compound & symmetry & system & method & remark & result & lab value \\
\hline
Ca$_{6}$F$_{24}$Pd$_{5}$Rh & P$\bar{1}$ & - & DFT-HSE06 & - & magnetization M 0.00 μ_B/atom & - \\
Fe$_{12}$N$_{3}$Pd$_{4}$ & Im$\bar{3}$m & double counting: fixed, kelvin: 600 & r²SCAN+DMFT at 600 K with a fixed double counting & - & relative DMFT spectral weight of the magnetic ions at the poorer gap edge (taken as 0 for no gap or a gap set by a wide band) 0.00 % & - \\
Mo$_{2}$O$_{4}$Sr & P4$_{2}$/mmc & - & DFT-r2SCAN & - & magnetization M 0.00 μ_B/atom & - \\
F$_{5}$PZn$_{4}$ & P2 & - & r²SCAN+rVV10 & - & volume 13.2 Å³/atom & - \\
BSc$_{3}$Se$_{6}$ & C2/m & - & r²SCAN+rVV10 & - & calculated density 4.42 g cm⁻³; E$_{compound}$ − E$_{competing}$ phases 42 meV/atom; E$_{coh}$ 5.01 eV atom⁻¹ & - \\
AsCs$_{4}$S$_{5}$ & C2/m & - & DFT-r2SCAN & - & volume 36.9 Å³/atom & - \\
CuOSr & Cmcm & - & DFT-r2SCAN & - & calculated density 6.02 g cm⁻³; E$_{compound}$ − E$_{competing}$ phases 28 meV/atom; E$_{coh}$ 4.80 eV atom⁻¹; DOS(E$_{F}$) 0.10 per eV per atom & - \\
CoGaNV$_{3}$ & P2$_{1}$3 & - & DFT-r2SCAN & - & formation energy per atom -0.72 eV atom⁻¹ & - \\
Co$_{2}$Se$_{5}$Y$_{2}$ & P4$_{2}$/nmc & - & r²SCAN+rVV10 & - & calculated density 5.46 g cm⁻³; E$_{compound}$ − E$_{competing}$ phases 44 meV/atom; E$_{coh}$ 4.88 eV atom⁻¹ & - \\
MoNi$_{3}$O$_{6}$ & P$\bar{3}$m1 & - & r²SCAN+U & - & formation energy per atom -1.41 eV atom⁻¹ & - \\
ScIrH6 & R-3m & - & DFT-r2SCAN & - & compression modulus 84 GPa & - \\
CoIn$_{5}$Ni$_{2}$ & C222 & - & DFT-r2SCAN & - & shear modulus μ 33 GPa; elastic modulus (E) 90 GPa & - \\
C$_{2}$Cr$_{5}$Se & P1 & - & DFT-r2SCAN & - & calculated density 6.07 g cm⁻³; E$_{compound}$ − E$_{competing}$ phases 150 meV/atom; E$_{coh}$ 4.43 eV atom⁻¹; DOS(E$_{F}$) 0.41 per eV per atom & - \\
N$_{7}$NiTi$_{6}$ & R$\bar{3}$ & - & DFT-r2SCAN & - & compression modulus 282 GPa & - \\
GeMo$_{2}$Ti$_{6}$ (22$\bar{4}$3) & R$\bar{3}$ & - & DFT-r2SCAN & perhaps lowered by a distortion & surface energy σ 1.94 J/m^2 & - \\
Si$_{2}$Ti & I4/mmm & - & DFT-r2SCAN & - & volume 14.1 Å³/atom & Si2Ti (Fddd): volume 14.14 Å³/atom (diffraction) \\
W3RhP2 & R-3m & - & r²SCAN+rVV10 & - & calculated density 13.23 g cm⁻³; E$_{compound}$ − E$_{competing}$ phases 348 meV/atom; E$_{coh}$ 6.43 eV atom⁻¹; DOS(E$_{F}$) 0.47 per eV per atom & - \\
CoGaMn$_{4}$ & P4$_{2}$/mmc & - & DFT-r2SCAN & - & compression modulus 105 GPa & - \\
Ca$_{2}$O$_{5}$Rh & Pnma & - & DFT-r2SCAN & - & calculated density 4.51 g cm⁻³; E$_{coh}$ 4.88 eV atom⁻¹ & - \\
Fe3O3(OH)3·H2O & P1 & - & r²SCAN+U+rVV10 & - & shear modulus μ 62 GPa; elastic modulus (E) 157 GPa & - \\
Ag$_{4}$CdFe$_{2}$O$_{8}$Sn & P2/c & - & DFT-r2SCAN & - & calculated density 6.89 g cm⁻³; E$_{compound}$ − E$_{competing}$ phases 23 meV/atom; E$_{coh}$ 4.07 eV atom⁻¹ & - \\
BiO$_{4}$Pb$_{2}$Tl & Cmm2 & - & a photovoltaic cell's simulation (drift-diffusion, with HSE06's gap and AMSET on r²SCAN's bands) & - & monochromatic cell efficiency η at 405 nm 27.1 %; fill factor under 405 nm laser illumination 73 %; I$_{sc}$ per watt of incident laser power at 405 nm 302 mA/W; open-circuit voltage (V$_{OC}$) at a laser wavelength of 405 nm 1.23 V & - \\
InRhTiO5 & P-1 & - & DFT-r2SCAN & - & formation energy per atom -2.06 eV atom⁻¹ & - \\
Rh2FeSb & I4/mmm & (213) surface & DFT-r2SCAN & - & surface energy σ 1.31 J/m^2 & - \\